CsTe (Pbam, orthorhombic), Ba atom occupying a Cs lattice site, 25% Ba by HSE06 => calculated maximum gap around the Fermi energy 0.811 eV, calculated electronic gap between occupied and empty levels 0.811 eV, total spin moment per cell 1 μB, largest local magnetic moment (spin contribution) 0.322 μB
Ag2PdY3 (11-20) (P-3m1, trigonal), 7.5 Å film by PBEsol => surface energy σ 1.12 J m⁻²
CuCo2Nb2 (P4/mbm, tetragonal) by PET-OMat-S (machine-learned potential) => G_Hill 58.25 GPa, E_Hill 158.2 GPa, elastic modulus C11 235.4 GPa, elastic modulus C12 132.6 GPa, elastic modulus C13 179.4 GPa, elastic modulus C33 242.6 GPa
Ru2Ni5Ge2Si2 (P3m1), neutral Ru-on-Si antisite (11-fold site), 33-atom cell, from the pure elements by TPSS (remark: doubtful: it includes the strain energy of another functional's geometry) => defect formation energy 2.95 eV
ordered W0.5Mo0.5S1.5Se0.5 (Pmc2_1, orthorhombic) by rVV10 => mean atomic volume 19.3 Å^3/atom
1T-NbS2 (P-3m1), Mg substituting for Nb, 25% Mg by rVV10 => electronic density of states near the Fermi level (within about 0.4 eV) 0.319 states/eV per atom
GaSbSeTe2 (Cm, monoclinic) by TASK => calculated electronic band gap 0.66 eV
Ag25Ge2 (I4/mmm, tetragonal), middle pair by HSE06 (remark: doubtful) => electronic density of states near the Fermi level (within about 0.4 eV) 0.217 states/eV per atom
AgSbS2 (001) (P2/c, monoclinic), 10.8 Å film by HSE06 => calculated direct band gap 2.115 eV; vs measured: bulk AgSbS2 (miargyrite, monoclinic, Cc): band gap 1.72 eV (powder, diffuse reflectance spectroscopy)
1T-NbTe2 (P-3m1), Sn substituting for Te, 25% Sn by HSE12s => electronic density of states near the Fermi level (within about 0.4 eV) 0.509 states/eV per atom
Ag, W substitutional, 1 in 27 by r2SCAN (remark: doubtful) => substitutional energy 4.04 eV
ordered In0.125Ga0.875Se0.5S0.5 (Pm, monoclinic), neutral vacancy on the S sublattice (site 2 of 4), 32-atom cell, from the pure elements by rVV10 => defect formation energy 3.01 eV
CoMgGe (P4/nmm, tetragonal) by r2SCAN => electronic density of states near the Fermi level (within about 0.4 eV) 0.524 states/eV per atom
AlZn3Pt4Sr2 (P-4m2, tetragonal), neutral vacancy on the Zn sublattice (4-fold site), 40-atom cell by HISS => electronic density of states near the Fermi level (within about 0.4 eV) 0.265 states/eV per atom
LiK2Sb (Cmcm, orthorhombic), neutral vacancy on the K sublattice, 32-atom cell, from the pure elements by optPBE-vdW (remark: doubtful: it includes the strain energy of another functional's geometry) => defect formation energy 1.66 eV
PdIrLaSb2 (Cmme, orthorhombic), P atom occupying a Sb lattice site (4-fold site), 1 in 12 by mBEEF => electronic density of states near the Fermi level (within about 0.4 eV) 0.412 states/eV per atom
NbW2MoS8 (Imm2), Ga substituting for W, 1 in 4 by r2SCAN+D3(BJ) => electronic density of states near the Fermi level (within about 0.4 eV) 0.459 states/eV per atom
ZrSnSe4, sheet by r2SCAN (remark: doubtful) => CBM depth below vacuum 4.55 eV
NbTa6, thin film exposing the (100) face, about 10 Å thick ({210} on the underlying cubic axes), with V for the outermost Ta by PBEsol => avg. NN distance r_NN 2.699 Å, distance between the outermost atomic planes 8.646 Å, distance from a substituent to the closest unsubstituted atom of the slab 2.528 Å
Zn4Ge4SiAs7 (P1), middle pair by r2SCAN => minimum Si–Si separation 5.590 Å
MoP2 (Cmc21) by r2SCAN => electronic density of states near the Fermi level (within about 0.2 eV) 0.158 states/eV per atom
MgRa2F6 (I4/mmm, tetragonal), neutral vacancy on the Ra sublattice, 45-atom cell by LDA => total spin moment per cell 2 μB, largest local magnetic moment (spin contribution) 0.240 μB
Ga2IrO6 (100) (Pnnm, orthorhombic), 9.0 Å film by MACE-MPA-0 (machine-learned potential) => surface energy σ 0.45 J m⁻²
ordered Mg0.5Cd0.5S (100) (P-4m2, tetragonal), 14.2 Å film by HLE17 => CBM depth below vacuum 4.47 eV